Simulation summary

Compound, Space group, Method, Mean density of states in a window of roughly ±0.4 eV centred on EF [states/eV per atom], Spin polarization P close to the Fermi level [%], Largest atomic spin magnetic moment [Bohr magnetons], experiment
NiSb2O6 (nickel antimonate), "Cmmm, orthorhombic", v2-sregTM, 0.147, -27.40, 1.657, "NiSb2O6 (P42/mnm): ordered moment 1.6 μB (for Ni, 1.5 K, neutron powder diffraction)"